Crystal	Symmetry	Case	Method	Remark	Heat of formation [eV/atom]	experiment
SrMgBiI	R-3m	-	rVV10	-	-1.13	-
monoclinic titanium platinum selenide TiPtSe4	C2/m, no. 12	2D sheet, 1L nanosheet	r²SCAN+rVV10+SOC	doubtful: it includes the strain energy of another functional's geometry	-0.75	-
tetragonal Zn2La2AsSbO2	P4mm, no. 99	-	TM	doubtful: it includes the strain energy of another functional's geometry	-1.87	-
hexagonal titanium germanide Ti2Ge	P-62m, no. 189	-	AM05	doubtful: it includes the strain energy of another functional's geometry	-0.68	-
MgAgBi	P4/nmm	-	PET-OMat-S (machine-learned potential)	-	-0.11	-
hexagonal Fe-Al compound Fe3Al	P63/mmc, no. 194	-	DFT (LDA)	doubtful: it includes the strain energy of another functional's geometry	-0.13	Fe3Al (Fm-3m): formation enthalpy -78 kJ/mol (assessed experimental data)
monoclinic BiSb3S6	P21/m, no. 11	-	DFT-r2SCAN	-	-0.33	-
tetragonal barium copper nickel phosphide Ba2CuNi3P8	P-4m2, no. 115	-	DFT (LDA)	doubtful: it includes the strain energy of another functional's geometry	-0.69	-
Cu4ZnCdSn2S8	C2	-	DFT-PBEsol	-	-0.46	-
orthorhombic Au4Cs2AsP	Amm2, no. 38	-	DFT-HSE06	-	-0.45	-
tetragonal BiSO	I4/mmm, no. 139	-	SOGGA	doubtful: it includes the strain energy of another functional's geometry	-0.87	-
monoclinic SnSbTe3	P21/m, no. 11	2D sheet, 1L nanosheet	rVV10	-	-0.06	-
tetragonal Pt-Pd-Ni compound Pt4PdNi5	P4/mmm, no. 123	-	MACE-MPA-0 (machine-learned potential)	-	-0.07	-
Cs2SnCl4Br2	I4/mmm	-	PET-MAD-S 1.6 (machine-learned potential)	-	-1.73	-
Pt2PdTeSe5	Cm	-	PET-OMat-S (machine-learned potential)	doubtful: it includes the strain energy of another functional's geometry	-0.36	-
NiZnGa	P42/mmc	-	MS-PBEl	doubtful: it includes the strain energy of another functional's geometry	-0.28	-
tetragonal ordered HgSe0.125Te0.875	P-42m, no. 111	-	PET-MAD-S 1.6+D3(BJ) (machine-learned potential)	-	-0.19	-
monoclinic ordered Ge0.5Si0.5O2	Cc, no. 9	-	DFT (LDA)	doubtful: it includes the strain energy of another functional's geometry	-2.40	-
cubic lead telluride PbTe2	Pa-3, no. 205	-	DFT (LDA)	doubtful: it includes the strain energy of another functional's geometry	-0.12	-
La4Sb3Bi	I4/mmm	-	DFT-HSE06	doubtful: it includes the strain energy of another functional's geometry	-1.47	-
tetragonal Cu-Ni-In-Sn compound Cu8Ni4InSn3	I4mm, no. 107	-	DFT-PBEsol	-	-0.06	-
W6Mo	Fmmm	-	r²SCAN+SOC	-	0.01	-
tetragonal yttrium nickel oxide Y2Ni2O5	P42/m, no. 84	-	TM	-	-2.47	-
orthorhombic Ag-In compound Ag2In	Pnma, no. 62	-	MACE-MPA-0 (machine-learned potential)	-	-0.04	-
Ru3Ni2Cu	C2	-	DFT-HSE06	doubtful: it includes the strain energy of another functional's geometry	0.29	-
Y6BiSb2O6	Fmmm	-	MACE-MPA-0 (machine-learned potential)	-	-2.78	-
cubic Ti-W compound TiW3	Fm-3m, no. 225	-	PET-OMAD-S (machine-learned potential)	-	-0.06	-
RhTeBr	P21/m	sheet, 1 layer	r²SCAN+D3(BJ)	-	-0.52	-
orthorhombic WMoTi2Ge4Si4	C222, no. 21	-	BLYP	doubtful: it includes the strain energy of another functional's geometry	0.05	-
tetragonal Fe-Pt-Cu compound FePtCu2	P4mm, no. 99	-	DFT-r2SCAN	doubtful: it includes the strain energy of another functional's geometry	-0.07	-
tetragonal Pd-Cu-Al compound Pd4CuAl3	P4/mmm, no. 123	-	SCAN+rVV10	doubtful: it includes the strain energy of another functional's geometry	-0.87	-
Ta3WCo6	P1	-	DFT-r2SCAN	-	0.01	-